Calculated properties

## cassiterite (tin dioxide), neutral Vac_O center, 24-atom cell, O-rich
MACE-MPA-0+D3(BJ) (machine-learned potential) results
formation enthalpy: 4.63 eV

## MnP-type platinum silicide, (100) facet, 5.6 Å film
PBEsol results
electron work function: 5.13 eV
lab value: PtSi (Pnma): work function 4.97 eV

## ZrSnO₄ (Cmmm)
LDA results
unit-cell edge length a: 6.752 Å
cell length b: 6.817 Å
c-axis lattice parameter: 3.198 Å
density ρ: 6.181 g/cm^3
average nearest-neighbour interatomic distance: 2.064 Å
average distance d_avg from Sn to the 6 nearest atoms: 2.066 Å

## LiYGa₄ (P6̄m2), (112̄0) facet, 8.7 Å film
r2SCAN results
average DOS within approximately ±0.2 eV of the Fermi level: 0.523 states/eV per atom

## NbMoN₂ (P6₃/mmc), (112̄0) facet, 7.2 Å film
PBEsol results
remark: doubtful: it includes the strain energy of another functional's geometry
E_surf: 3.01 J/m²

## Na₂PtO₂ (Immm), neutral Na_Pt center, under -1.2% of biaxial strain in the (001) plane, 35-atom cell
PBE results
average outward movement of the atoms coordinating the defect site: 0.161 Å
displacement d_max of the most displaced host atom: 0.161 Å

## WReSe4 (Cm), sheet, 1 layer
optB88-vdW results
E_form: -0.23 eV atom⁻¹

## TaSn2S5Se, neutral Sn-on-S antisite (site 3 of 3) in a sheet, 36-atom cell
PBE results
remark: doubtful
electron work function: 5.53 eV

## ordered Cd₀.₂₅Zn₀.₇₅O (Cm)
PBEsol results
V/N: 12.9 Å^3/atom

## LiOH (lithium hydroxide) (P4/nmm), two-dimensional crystal, 3 layers
PBE+D3(BJ) results
ionization potential (IP): 4.94 eV

## Ta2Co (I4/mcm), (101) surface, 7.7 Å film
PBE results
electron work function: 4.28 eV

## ZnCdGa₄O₈ (F4̄3m)
MACE-MPA-0 (machine-learned potential) results
V/N: 11.4 Å^3/atom

## Ti₂MoSi₆ (C222), (001) facet, 13.0 Å film
PBE results
electron work function: 3.72 eV

## hcp platinum (P6₃/mmc), (101̄0) facet, 4.8 Å film
PBEsol results
average DOS within approximately ±0.4 eV of the Fermi level: 1.620 states/eV per atom

## 2H-SiC (P63mc), Al substituting for Si, under -0.5% of biaxial strain in the (0001) plane, 25% Al
TPSS results
computed energy gap between occupied and unoccupied states: 0.000 eV

## B20 NiSi (P213)
PET-OMAD-S (machine-learned potential) results
V/N: 11.2 Å^3/atom
lab value: NiSi (Pnma): volume 12.15 Å³/atom (diffraction)

## TiGe₂O₆ (C2), (001) facet, 5.9 Å film
HSE06 results
ionization potential (IP): 8.95 eV

## alpha-Ga2O3 (R-3c), (0001) surface, 6.7 Å film
HSE06@PBE results
computed min. direct gap: 4.938 eV
lab value: bulk Ga2O3 (corundum, R-3c): smallest direct gap 5.32 eV

## Sr₂HfRuO₆ (I4/m)
PBE results
remark: doubtful: it includes the strain energy of another functional's geometry
E_form: -2.54 eV atom⁻¹

## K₂RbBi (Fm3̄m)
PBE results
V/N: 42.9 Å^3/atom

## Pb2SeTe (R-3m), (11-20) surface, 4.4 Å film
PBEsol results
ionization potential (IP): 4.76 eV

## Pb₃HgSeTe₃ (Amm2), (010) facet, 18.2 Å film
rSCAN results
computed min. direct gap: 0.829 eV

## wurtzite GeC (P63mc)
PBEsol results
mean high-frequency relative permittivity: 7.956
static refractive index n(0) averaged over directions: 2.821
signed birefringence (n_ε − n_ω): 0.060

## Al3As2Sb (Imm2), (100) surface, 4.1 Å film
PBEsol results
average nearest-neighbour interatomic distance: 2.444 Å
slab thickness between the outermost nuclei: 3.002 Å
minimum interatomic distance: 2.400 Å